Calculated properties

Mn2NiIn3 (P4/mmm) by r²SCAN -> volume per atom 17.3 A^3/atom
tetragonal Fe7Sn (#139) by TPSS -> magnetization M 2.10 μ_B/atom
MnAu5 (Cmmm) by LAK -> density of states N(E) averaged over approximately EF ± 0.2 eV 0.318 states/eV per atom, spin polarization near EF -16.57 %, maximum local spin moment 4.296 Bohr magnetons
orthorhombic yttrium tantalate (#36), -1.5% uniaxial strain along [001] by r²SCAN -> volume per atom 13.1 A^3/atom [expt.: unstrained YTaO4 (P2/c): volume 12.25 Å³/atom (diffraction)]
orthorhombic C5H7F2N5 (#62) by HSE06+D3 -> computed smallest valence-to-conduction band gap at the same k-point 4.519 eV
trigonal Ru2AgCu5 (#156) by LDA -> volume per atom 12.4 A^3/atom
trigonal ordered PbCd2S0.5Se2.5 (#156) by PET-OMat-S (machine-learned potential) (remark: without LO-TO splitting) -> top zone-centre optical mode 199 1/cm
tetragonal AgAlGeS4 (#82), -1% uniaxial strain along [001] by GGA-PBEsol -> directionally averaged hole effective mass (harmonic mean) 1.179 m_0, median energy of optical transitions 5.504 eV, E_strained − E_unstrained 0.176 meV atom⁻¹, uniaxial stress (+ tensile, − compressive) -0.242 GPa
tetragonal Cd4SnS5 (#139) by GGA-PBEsol -> heat of formation -0.51 eV per atom
hexagonal CaRh3Ge2 (#191) by GGA-PBEsol -> heat of formation -0.73 eV per atom
trigonal Zr3SSe3Te2 (#156), -1.2% biaxial strain in the (0001) plane by HSE06+D3(BJ) -> computed band gap 0.00 eV
cubic Cs2KVI6 (#225) by LDA -> spin polarization near EF 100 %, maximum local spin moment 1.853 Bohr magnetons
tetragonal Sc2Rh4TlAl (#123) by r²SCAN -> bulk modulus B0 169 GPa
ZrHfN2 (P3m1) by WC -> density of states N(E) averaged over approximately EF ± 0.4 eV 0.302 states/eV per atom
tetragonal Ti5Ni4Al (#123) by r²SCAN-L (remark: doubtful: it includes the strain energy of another functional's geometry) -> heat of formation -0.35 eV per atom
rhombohedral Al7N2P3As2 (#160) by PET-OMAD-S (machine-learned potential) -> min. optical phonon freq. at Γ (imag. as negative) 46.22 1/cm
orthorhombic bismuth niobate (#36), +2% uniaxial strain along [100], other dimensions held by GGA-PBEsol (remark: doubtful) -> average electron effective mass 0.78 m_0
triclinic C10H16N2Se2 (#2), at 1 GPa by rVV10 -> directionally averaged hole effective mass (harmonic mean) 2.106 m_0
orthorhombic BaZn2O3 (#71) by rigid-ion Morse (force field) (remark: doubtful: it relaxed to a cell whose proportions differ from the given one's by over 8%) -> arithmetic mean of the Voigt and Reuss shear moduli 49.66 GPa, Young's modulus (Voigt–Reuss–Hill average) 131.1 GPa, Poisson's ratio (Hill) 0.320, aggregate compressional wave velocity VP 5.260 km s⁻¹, transverse sound velocity vt of the polycrystalline aggregate 2.704 km s⁻¹, Debye temperature from elastic constants 384.6 K
rhombohedral GeBi2Te4 (#166) by HSE -> computed smallest valence-to-conduction band gap at the same k-point 1.073 eV, directionally averaged hole effective mass (harmonic mean) 0.177 m_0 [expt.: band gap 0.18 eV]
Sn4Si9C (Cm), -1.6% uniaxial strain along [001] by BEEF-vdW -> E_strained − E_unstrained 2.576 meV atom⁻¹, uniaxial stress (+ tensile, − compressive) -2.275 GPa
tetragonal ordered LuW0.5Mo0.5 (#99), -3% biaxial strain in the (100) plane, other dimensions held by r²SCAN (remark: doubtful) -> E_strained − E_unstrained 30.56 meV atom⁻¹
trigonal FeAg2Cu3Sn6 (#156) by LDA -> density of states N(E) averaged over approximately EF ± 0.4 eV 0.567 states/eV per atom, spin polarization near EF -28.31 %, maximum local spin moment 1.837 Bohr magnetons
orthorhombic ordered Ge0.5Si3.5C (#44) by GGA-PBEsol -> unit-cell parameter a 3.447 Å, lattice constant b 18.42 Å, cell parameter along the c axis 4.908 Å, ρ_calc 3.125 g/cm³, mean nearest-neighbor separation 2.087 Å, shortest bond length from C to its first coordination sphere 1.936 Å
monoclinic Ca2Si3O8 (#12) by PBEsol+D3(BJ) -> computed band gap 4.41 eV
orthorhombic molybdenum dioxide (#60) by GGA-PBEsol -> density of states N(E) averaged over approximately EF ± 0.4 eV 0.399 states/eV per atom, relative energy E_rel (reference: Pa-3 structure) -268.7 meV atom⁻¹
Co2PtAl3 (P4/mmm) by HSE12 -> density of states N(E) averaged over approximately EF ± 0.2 eV 0.136 states/eV per atom
tetragonal TaNbCo3Al3 (#99), +2% biaxial strain in the (001) plane by r²SCAN -> perpendicular strain ε⊥ along the (001) normal -2.539 %
tetragonal Y3CoAg2 (#123) by PBEsol+DMFT -> largest local d moment surviving at long times in the paramagnet 0.560 Bohr magnetons, highest instantaneous on-site magnetic moment of the d electrons 1.514 Bohr magnetons, quasiparticle mass enhancement factor m*/mb 1.464
Rb2Sc2Bi2Se (I4/mmm) by PET-OMat-S (machine-learned potential) -> arithmetic mean of the Voigt and Reuss shear moduli 14.41 GPa, Young's modulus (Voigt–Reuss–Hill average) 35.75 GPa, elastic stiffness constant C11 81.49 GPa, elastic stiffness constant C12 16.71 GPa, elastic stiffness constant C13 4.89 GPa, elastic stiffness constant C33 25.89 GPa
tetragonal RbAgHgSe2 (#119) by GGA-PBEsol -> elastic stiffness constant C44 6.72 GPa, Poisson's ratio (Hill) 0.340, aggregate compressional wave velocity VP 2.456 km s⁻¹, transverse sound velocity vt of the polycrystalline aggregate 1.209 km s⁻¹, Debye temperature from elastic constants 135.6 K
trigonal U2PN2 (#164) by PBEsol+SOC -> magnetization M 0.24 μ_B/atom